formula & space group & system & experiment & method & remark & result \\
\hline
Ti$_4$GaC$_2$S & P$\bar{6}$m2, #187 & - & - & HSEsol & - & volume 12.6 Å³ per atom \\
triclinic tetrathiafulvalene (C$_6$H$_4$S$_4$) & - & under an applied pressure of 3 GPa & - & SCAN & doubtful & electron effective mass 2.07 electron masses \\
MgHgZn$_3$S$_5$ & Imm2, #44 & - & - & r2SCAN & - & electron effective mass 0.21 electron masses \\
AgPd2Zn & P4/mmm & started as P4/mmm & - & RPA@r²SCAN & - & formation energy -0.40 eV per atom \\
Nb$_2$CoNiSi$_4$ & Pm, #6 & - & - & r2SCAN & - & density 6.611 g/cm³; mean distance to the nearest neighbour 2.394 Å; lattice constant a 4.965 Å; lattice constant b 3.793 Å; lattice constant c 6.033 Å; β of the conventional cell 113.2 ° \\
MgScTa & I4mm, #107 & - & - & r2SCAN & - & bulk modulus 78 GPa \\
L12 FePd$_3$ & Pm$\bar{3}$m, #221 & FM state & FePd3 (Cu3Au type, Pm-3m): saturation moment per atom 1.1 μB (atomically ordered, low temperature) & r2SCAN & - & magnetic moment 1.11 μB per atom \\
Au$_3$BiTe$_4$ & C2/m, #12 & - & - & PET-OMat-S (machine-learned potential) & - & formation energy -0.11 eV per atom \\
Ru$_3$Ni$_5$ & Cmmm, #65 & - & - & SCAN & doubtful: it includes the strain energy of another functional's geometry & formation energy 0.20 eV per atom \\
TaV4W5 & P4/mmm & - & - & PBEsol & - & lowest optical phonon at the zone centre (negative if imaginary) 42.00 cm⁻¹ \\
C$_{16}$H$_4$Cl$_4$N$_4$ & P$\bar{1}$, #2 & +0.5% isotropic strain within the (010) plane & - & r²SCAN+D3(BJ)-ATM & doubtful & electron effective mass 5.32 electron masses \\
CaGe$_2$O$_5$ & P$\bar{1}$, #2 & under an applied pressure of 3 GPa & - & LDA & - & computed smallest direct gap 2.825 eV \\
Sc2IrAgAl4 & Amm2 & -0.5% biaxial strain in the (010) plane & - & r2SCAN & - & density of states within about 0.2 eV of the Fermi level 0.412 states/eV per atom; energy relative to the unstrained cell 0.578 meV/atom; mean in-plane stress, positive in tension -0.950 GPa \\
Ca$_4$Ti$_3$O$_{10}$ & I4/mmm, #139 & - & - & rigid-ion Morse (force field) & - & shear modulus (Hill average) 86.98 GPa; Young's modulus (Hill average) 221.0 GPa; elastic constant C11 263.4 GPa; elastic constant C12 102.3 GPa; elastic constant C13 112.5 GPa; elastic constant C33 262.8 GPa \\
C6H5ClN2 & P-1 & - & - & rVV10 & - & bulk modulus 15 GPa \\
TlHBr2 & I4/mcm & - & - & HSEsol & - & electron effective mass 0.31 electron masses \\
Ir$_4$Pt$_6$Ni$_2$CuAu$_3$ & P1, #1 & under an applied pressure of 1.5 GPa & - & optB88-vdW & - & density of states within about 0.4 eV of the Fermi level 1.168 states/eV per atom \\
VZnGa2 & I-4m2 & -1.2% uniaxial strain along [001] & - & LAK & - & density of states within about 0.2 eV of the Fermi level 0.447 states/eV per atom; mean Fermi velocity 4.149 10⁵ m/s \\
FeAu$_4$Cu$_3$ & Pmmm, #47 & - & - & PBEsol & - & computed band gap 0.00 eV \\
Ga$_7$AlTeSe$_7$ & P3m1, #156 & - & - & PBEsol+D3 & - & computed band gap 0.67 eV \\
TiMo & C2/m, #12 & - & - & vdW-DF & - & density of states within about 0.2 eV of the Fermi level 1.331 states/eV per atom \\
V$_2$MnRu$_3$ & P4/mmm, #123 & - & - & PET-OMat-S (machine-learned potential) & not the ground state; without LO-TO splitting & highest zone-center phonon 266 cm⁻¹ \\
NbAu & P4/mmm & +2% biaxial strain in the (001) plane, other dimensions held & - & r2SCAN & - & mean distance to the nearest neighbour 2.938 Å; shortest distance from Nb to its first shell of neighbours 2.938 Å; longest distance from Nb to its first shell of neighbours 2.951 Å \\
ScTi$_2$NbO$_7$ & Cmcm, #63 & - & - & optPBE-vdW & doubtful: it includes the strain energy of another functional's geometry & formation energy -3.05 eV per atom \\
SrBiFeNbO6 & R3 & - & - & rSCAN & - & magnetic moment 0.40 μB per atom \\
Kr & Fm$\bar{3}$m, #225 & - & Kr (solid, Fm-3m): band gap 11.7 eV (20 K, optical absorption) & HLE17 & - & computed band gap 9.09 eV \\
BaB$_6$ & Pm$\bar{3}$m, #221 & - & volume 11.11 Å³/atom (diffraction) & LDA & - & volume 10.7 Å³ per atom \\
CsKGe2As2 & P3m1 & - & - & PBEsol & - & elastic constant C33 56.58 GPa; elastic constant C44 21.29 GPa; Poisson's ratio (Hill average) 0.246; longitudinal speed of sound in a polycrystal 3.662 km/s; transverse speed of sound in a polycrystal 2.125 km/s; elastic Debye temperature 229.7 K \\
Ag$_2$HgSiS$_4$ & Pmn2$_1$, #31 & - & - & LDA & doubtful: it includes the strain energy of another functional's geometry & formation energy -0.39 eV per atom \\
Cs2LiLuI6 & Fm-3m & - & - & PBEsol & - & computed band gap 3.13 eV \\
Al$_5$GaN$_5$As & P1, #1 & -2.4% isotropic strain within the (001) plane & - & PET-MAD-S 1.6 (machine-learned potential) & - & energy relative to the unstrained cell 14.29 meV/atom; mean in-plane stress, positive in tension -7.918 GPa \\
SrAu$_3$Ga$_2$ & P6/mmm, #191 & - & - & MS2 & - & formation energy -0.50 eV per atom \\